- BaSc3InO2 (space group P4/nmm, #129): r2SCAN volume 20.4 Å³/atom
- Ir2Al2Si (space group P-3m1, #164): r2SCAN volume 15.0 Å³/atom
- LiIrGa2 (space group Fm-3m, #225): r2SCAN volume 13.7 Å³/atom; vs measured: volume 13.53 Å³/atom (diffraction)
- Cs3BiO (space group Cm): r2SCAN+rVV10 volume 39.9 Å³/atom
- HfTi3O8 (space group P-1, #2): r2SCAN+rVV10 volume 10.1 Å³/atom
- Sr4MnRh4Cu (space group P2/m, #10): r2SCAN volume 29.1 Å³/atom
- ThAl4C4 (space group I4/m, #87): r2SCANh volume 12.5 Å³/atom
- SbAsTe3 (space group P31c, #159): r2SCAN+rVV10 volume 31.7 Å³/atom
- Ti3Au2B4 (space group P-3m1, #164): r2SCAN volume 11.5 Å³/atom
- Fe4NiGa (space group C2/m, #12): r2SCAN volume 11.8 Å³/atom
- Na3Nb2O4 (space group P-3m1, #164): r2SCAN+rVV10 volume 12.5 Å³/atom
- BaMn2P2 (space group I4/mmm, #139): r2SCAN volume 21.3 Å³/atom; vs measured: volume 21.29 Å³/atom (diffraction)
- copper dialuminide (space group Fddd, #70): r2SCAN volume 14.5 Å³/atom; vs measured: CuAl2 (I4/mcm): volume 14.96 Å³/atom (diffraction)
- Al5As3S3 (space group Pc, #7): r2SCAN+rVV10 volume 22.6 Å³/atom
- Sr7PtSn8O24 (space group P4mm, #99): r2SCANh volume 13.3 Å³/atom
- SrLaInSeS3 (space group Pnma): r2SCAN+rVV10 volume 24.8 Å³/atom
- rock-salt titanium nitride (space group Fm-3m, #225): r2SCAN+rVV10 volume 9.4 Å³/atom; vs measured: volume 9.49 Å³/atom (diffraction)
- MoHgB (space group Imma): PBE0 volume 14.3 Å³/atom
- Y4MgI (space group P-6m2, #187): r2SCAN volume 31.5 Å³/atom
- CdAl12Sn5O24 (space group P1, #1): r2SCANh volume 14.6 Å³/atom
- RbAgTe (space group P4/nmm, #129): HSE06+D3 volume 30.3 Å³/atom
- InTh5Te4 (space group P2/m, #10): r2SCAN+rVV10 volume 28.6 Å³/atom
- W(AsO3)(AsO4) (space group P-3, #147): r2SCAN+U volume 14.7 Å³/atom
- Ti2Mo2GeC3 (space group P63/mmc, #194): r2SCAN volume 11.5 Å³/atom
- ZrFe2Si2 (space group I4/mmm, #139): r2SCAN volume 14.2 Å³/atom
- Lu15In4NbN20 (space group R3m): r2SCAN volume 12.9 Å³/atom
- ScZr5ZnSb (space group C2): r2SCAN+rVV10 volume 22.2 Å³/atom
- LaGd (space group P63/mmc, #194): r2SCAN volume 35.9 Å³/atom
- Y3NbO7 (space group C2221, #20): HSE06 volume 13.2 Å³/atom
- Bi2Si3O9 (space group P63/m, #176): r2SCAN volume 13.8 Å³/atom
- EuLu6ZrMo12O48 (space group P1, #1): PBE0 volume 20.4 Å³/atom
- FeCu2Al2 (space group I4/mmm, #139): r2SCAN volume 12.1 Å³/atom